Calculated properties

Formula	Symmetry	System	Theory	Remark	Result	observed
HfTi2NbO	#123	NSP calculation	r2SCAN meta-GGA	-	mean atomic volume 15.4 Å3/atom	-
(NH3OH)2C4O4N10·H2O	#4	-	r²SCAN+rVV10	-	mean atomic volume 9.0 Å3/atom	volume = 9.49 Å³/atom (173 K, diffraction)
costibite CoSbS	Pmn21	-	r²SCAN+rVV10	-	G-modulus 88 GPa; Young's modulus (Y) 213 GPa	-
spinel cadmium selenochromite	#227	-	r²SCAN+U	-	mean atomic volume 22.7 Å3/atom	volume = 22.07 Å³/atom (diffraction)
Ca2AlO3I	#129	-	HSE06 hybrid DFT	-	calculated VBM–CBM gap 4.09 eV	-
YAB (yttrium aluminium borate)	#155	-	QSGW	-	calculated VBM–CBM gap 10.42 eV	optical gap = 7.29 eV (vacuum-ultraviolet transmission cutoff)
CdSnSb2	#122	-	HSE06+D3	-	calculated Eg^dir 0.41 eV; calculated Eg (with SOC) 0.18 eV; theoretical density 5.95 g/cm³; energy relative to competing phases 38 meV atom⁻¹	-
double perovskite Ca2AlTaO6	-	-	r2SCAN meta-GGA	-	G-modulus 113 GPa; Young's modulus (Y) 283 GPa	-
Pd4Cu	I4/mmm	-	r2SCAN meta-GGA	-	theoretical density 11.37 g/cm³; energy relative to competing phases 4 meV atom⁻¹; crystal binding energy relative to isolated atoms 4.10 eV per atom; D(EF) 1.29 per eV per atom	-
CaCdSe2	P-4m2	-	HSE06 hybrid DFT	-	calculated VBM–CBM gap 2.57 eV	-
HgIn2SiAs4	#121	-	HSE06+D3	-	calculated Eg^dir 0.71 eV; calculated Eg (with SOC) 0.64 eV; theoretical density 6.27 g/cm³; energy relative to competing phases 15 meV atom⁻¹	-
UCrC2	#62	-	r2SCAN meta-GGA	-	mean atomic volume 11.7 Å3/atom	-
Mg2CdTeSe2	#36	-	evGW0	-	calculated VBM–CBM gap 3.60 eV	-
Ca7CuPt24O48	#65	-	r2SCAN meta-GGA	-	theoretical density 10.21 g/cm³; energy relative to competing phases -1 meV atom⁻¹; crystal binding energy relative to isolated atoms 4.81 eV per atom	-
BeGeN2	Pmc21	-	r2SCAN meta-GGA	-	ΔEf -0.77 eV per atom	-
ScTi3N4	#65	ruthenium dissolved at low concentration	DFT-LDA	-	E_sol(Ru) 1.38 eV; E_sol(Ru) at the solubility limit 1.38 eV; misfit volume of Ru 0.0 Å³	-
AgZnGaSe3	#8	-	r²SCAN+rVV10	-	G-modulus 21 GPa; Young's modulus (Y) 57 GPa	-
In2Ga3P3S3	#8	-	HSE06 hybrid DFT	-	calculated VBM–CBM gap 1.91 eV	-
Ca3RhGa3	#63	-	r2SCAN meta-GGA	-	ΔEf -0.56 eV per atom	-
Nb3Ru4Zn	#123	(112) facet	r2SCAN meta-GGA	-	WF 4.52 eV	-
Zr2O	#149	-	r²SCAN, for its lowest face	-	surface energy 1.67 J/m2; work function 4.19 eV	-
chalcopyrite copper aluminium disulphide	-	(211) facet	r²SCAN+rVV10	-	surface energy 0.97 J/m2	-
GeSb4S8	#216	-	the study of doping limits (r²SCAN+rVV10, against HSE06's band edges)	-	n-type Fermi-level pinning position below the conduction band edge 0.23 eV	-
SrNdCuS3	Pnma	-	HSE06 hybrid DFT	4f levels left out	calculated Eg^dir 2.07 eV; calculated Eg (with SOC) 2.06 eV	band gap = 1.94 eV (powder, diffuse reflectance)